First-principles data

crystal  space group  case  method  remark  result  lab value
Cl6 H4 N1 Sb1  C2/c, #15  -  r2SCAN+D4  -  heat of formation -0.84 eV atom⁻¹  -
GdBeGe  P-6m2  -  r2SCAN  -  bulk modulus 91 GPa  -
BiCdF6  R-3  -  r2SCAN  -  atomic volume 17.6 Å³/atom  -
FeClF2  P4/mmm  -  r2SCAN+U  -  calculated density 3.05 g/cm³  -
scheelite-type YTaO₄  -  -  PBE  -  total magnetic moment per atom 0.00 μ_B/atom  -
As3 Co2 Na1 O10  P1̄, #2  -  r2SCAN+U  -  calculated electronic band gap 2.64 eV  -
Co1 Y3  Pnma, #62  -  PBE  -  total magnetic moment per atom 0.00 μ_B/atom  -
Si1 Ti1 Y1  P4/nmm, #129  non-spin-polarized  r2SCAN+D4  -  atomic volume 20.4 Å³/atom  -
rhombohedral Ba₂BiTaO₆  -  -  r2SCAN+rVV10  -  calculated Eg (direct) 2.89 eV  Ba2BiTaO6 (R-3): band gap = 3.2 eV (film, 40 nm, optical absorption)
Ba3Ge2O4Te3  R3m  -  HSEsol  -  heat of formation -1.96 eV atom⁻¹  -
CrCuAlSi  P4/nmm  -  r2SCAN  -  shear modulus of elasticity 104 GPa; Young's modulus E 257 GPa  -
gamma-MnO₂  C2/m, #12  transition: Curie  r2SCAN+U fit to orders, mean field  -  mean-field estimate of the Curie point from Jij fitted to spin-configuration energies 144 K  -
Tl2AgVS4  Fddd  gap: HSE06, wavelength: 589, thickness: 500  an independent-particle absorption spectrum (r2SCAN+rVV10, shifted to HSE06's gap)  -  calculated absorption onset relative to the band gap 0.26 eV; polarization-dependent absorption edge shift 0.28 eV; linear absorption coefficient at a wavelength of 589 nm 0.39 per μm; photovoltaic efficiency limit for an absorber thickness of 500 nm 16.3 %; n(589 nm) 3.14; birefringence Δn at 589 nm 0.178  -
Ag15 Gd4 In5  Cm, #8  -  r2SCAN  the magnetic order is undecided  total magnetic moment per atom 1.22 μ_B/atom  -
Na1 S2 Sc1  I4₁/amd, #141  -  r2SCAN  -  atomic volume 19.6 Å³/atom  -
Ba3 Mo2 Nb2 O13  I4/mmm, #139  -  r2SCAN  -  calculated density 5.94 g/cm³; ΔE vs. competing phases 117 meV per atom; cohesive energy per atom 6.14 eV atom⁻¹; density of states at the Fermi level 0.13 per eV per atom  -